In the lab, LuO4V (I41/amd) shows a highest zone-centre phonon of 901 cm⁻¹ (Raman). With DFT (PBE), we obtain for zircon LuO₄V (remark: without LO-TO splitting) a highest zone-center phonon of 885 cm⁻¹.

With DFT (PBEsol), we obtain for Al₃Cu₃Ni (space group Cm) a density of states within about 0.2 eV of the Fermi level of 0.239 states/eV per atom.

With DFT (PBEsol), we obtain for AlIn (space group Pm3̄m) (remark: doubtful) a mean Fermi velocity of 14.42 10⁵ m/s.

With DFT-LDA, we obtain for CuInNi (space group P3m1) a density of states within about 0.2 eV of the Fermi level of 0.500 states/eV per atom and a mean Fermi velocity of 5.918 10⁵ m/s.

With DFT (PBE), we obtain for Co₃Cu₂ (space group P3m1) (-2% equibiaxial strain in (0001)) a lattice constant a of 2.455 Å, a lattice constant c of 21.06 Å, a density of 9.180 g/cm³, a mean distance to the nearest neighbour of 2.448 Å, a shortest distance from Cu to its first shell of neighbours of 2.455 Å and a longest distance from Cu to its first shell of neighbours of 2.591 Å.

Calculations on Br₂CdHgI₂ (space group P4̄m2) (+3% biaxial strain in (001), no Poisson relaxation) with HSE06@PBE yield a theoretical smallest direct gap of 2.115 eV.

With DFT (PBEsol), we obtain for Fe2Ni5 (space group R-3m) (-0.75% biaxial strain in the (11-20) plane) a theoretical band gap of 0.0 eV.

With SevenNet-0 (machine-learned potential), we obtain for GeTi (space group F4̄3m) (remark: doubtful: the cell is unstable against strain in DFT) an elastic constant C11 of 38.93 GPa, an elastic constant C12 of 40.25 GPa and an elastic constant C44 of -11.44 GPa.

With rev-vdW-DF2, we obtain for AlBSb₂ (space group C2/m) a volume of 22 Å³ per atom.

Calculations on AlAs₃Ga₃Sb (space group Cm) (+5.4% shear deformation between [010] and [100]) with DFT (PBEsol) (remark: doubtful) yield a longest distance from As to its first shell of neighbours of 2.500 Å.

Calculations on GeO₄Si (space group Cmmm) (-1.2% strain applied along the [001] axis) with PBE0@PBE yield a theoretical band gap of 6.0 eV.

Calculations on Ti7IrSi8 (space group Pm) (-1% biaxial strain in the (001) plane) with DFT (PBEsol) yield a density of states within about 0.4 eV of the Fermi level of 0.493 states/eV per atom, an energy relative to the unstrained cell of 2.596 meV/atom and a mean in-plane stress, positive in tension of -2.727 GPa.